Q: What does HSE06+D3(BJ) give for WSSe in R3m (+1% biaxial strain in the (0001) plane)?
A: The cell volume per atom is 17.9 A^3/atom.

Task: estimate the HSEsol result for NiSnF6 in R-3.
Answer: cell volume per atom 13.2 A^3/atom
Experiment gives it a volume of 13.18 Å³/atom (diffraction).

Q: What does AM05 give for TaGe2 in I4/mcm?
A: The cell volume per atom is 17.6 A^3/atom.
When TaGe2 (P6222) is measured, the volume is 15.79 Å³/atom (diffraction).

Q: What does EAM (force field) give for Pt2Cu in I4/mmm?
A: The cell volume per atom is 13.6 A^3/atom.

Task: estimate the r2SCAN+SOC result for CaIrSn in P4/nmm (-1.5% biaxial strain in the (001) plane).
Answer: cell volume per atom 22.7 A^3/atom

Task: estimate the rev-vdW-DF2 result for La2YMg in Pmmm.
Answer: cell volume per atom 32.0 A^3/atom

Q: What does rigid-ion Morse (force field) give for Al4GeO8 in C2/m?
A: The cell volume per atom is 9.6 A^3/atom.

Q: What does HSE06 give for MnPtNi4 in Cmmm (+0.75% uniaxial strain along [100])?
A: The cell volume per atom is 12.7 A^3/atom.